Calculated properties

Crystal  Space group  System  Method  Remark  Result  measured
Pt2B  Fm-3m  -  r2SCAN  -  ρ 17.18 g/cc; mean nearest-neighbor separation 2.326 Å; lattice parameter along the a axis 5.372 Å; shortest interatomic distance involving Pt 2.326 Å  -
PtTe3  P4/mmm, no. 123  -  PBEsol  -  density of states within about 0.2 eV of the Fermi energy 0.471 states/eV per atom  -
Ga2AlB2As5  Cm, no. 8  -  r2SCAN  -  calculated smallest direct gap 0.825 eV  -
CuSeO3  P-1  -  LDA  not the ground state  calculated bandgap 0.41 eV  CuSeO3 (phase not stated): band gap 3.9 eV
AuAsS  Pnma  -  r2SCAN  -  atomic volume 22.8 A^3/atom  -
NaSrSeCl  R3m, no. 160  -  DD-r2SCANH  -  calculated bandgap 4.75 eV  -
La3Zn2Si  Cmmm, no. 65  -  PET-OMat-S (machine-learned potential)  without LO-TO splitting  highest optical phonon frequency at Γ 231 cm⁻¹  -
BaSrCu3O5  Amm2  -  PBEsol  -  bulk modulus B0 108 GPa  -
InAl3SbAs3  P3m1, no. 156  -  GW (G0W0@HSE06)  -  calculated bandgap 1.43 eV  -
MgGa2Se2Te2  P1, no. 1  -  r2SCAN  doubtful  hole eff. mass (directional harmonic avg.) 0.423 m₀  -
SrAl2S2Se2  Cccm, no. 66  -  PBEsol+D3(BJ)  -  electron effective mass m* 0.25 m₀  -
Nb3TiC2Sn2  P3m1, no. 156  -  PBEsol+SOC  -  density of states within about 0.2 eV of the Fermi energy 0.492 states/eV per atom  -
TiCrNiAl  F-43m  -  LDA  -  density of states within about 0.2 eV of the Fermi energy 1.403 states/eV per atom; avg. Fermi velocity vF 1.284 10⁵ m/s; spin polarization around the Fermi energy -79.07 %; maximum atom-resolved spin moment 0.848 Bohr magnetons  -
B5N2P2As  I-4m2  at 2.5 GPa  r2SCAN  -  lattice parameter along the a axis 2.995 Å; c-axis lattice parameter 21.23 Å; ρ 3.817 g/cc; mean nearest-neighbor separation 1.796 Å; shortest B–X distance (X in the first shell) 1.718 Å; first-shell B bond distance (max.) 1.904 Å  -
Au2SnBr6  R-3, no. 148  at 4 GPa  HSE06+D3  doubtful: two programs disagree under rVV10  c-axis lattice parameter 17.73 Å  -
Pb2SeTe  Pmc21  -  HSE06  -  calculated smallest direct gap 1.602 eV  PbSe0.5Te0.5 (alloy, Fm-3m): band gap 0.3 eV (300 K, optical gap)
In2Ga2AsSb3  Pmm2, no. 25  +2% biaxial strain in the (100) plane  r2SCAN  without LO-TO splitting  highest optical phonon frequency at Γ 220 cm⁻¹  -
CsAgPtF6  P312, no. 149  -  r2SCAN  without LO-TO splitting  highest optical phonon frequency at Γ 578 cm⁻¹  -
NaLi3Be2S4  Cm, no. 8  at 2 GPa  PBEsol  -  atomic volume 14.8 A^3/atom  -
SiTeS  I2_12_12_1, no. 24  -  PET-MAD-S 1.6 (machine-learned potential)  -  lattice thermal conductivity at room temperature, averaged over x, y and z 3.671 W m⁻¹ K⁻¹; Tr(κL)/3 at room temperature with zero isotopic mass variance 3.763 W m⁻¹ K⁻¹  -
In2S3  I4_1md, no. 109  -  WC  doubtful: it includes the strain energy of another functional's geometry  ΔHf -0.52 eV atom⁻¹  In2S3 (I41/amd): formation enthalpy -85 kcal/mol (298 K)
ordered CdS0.4Te0.6  I-4m2, no. 119  -  WC  -  ΔHf -0.41 eV atom⁻¹  -
TaTiGe2Si2  C2/m  -  PBEsol  -  ΔHf -0.39 eV atom⁻¹  -
LuF3  Pm-3m, no. 221  started as R-3c  PBEsol  -  average ε∞ 2.036; n_avg (long-wavelength limit, mean over directions) 1.427; Δn (ne − no) 0.000  LuF3 (Pnma): electronic permittivity 2.529 (along a, 295 K, polarized infrared reflectance), refractive index 1.525 (at 589 nm, only one index listed)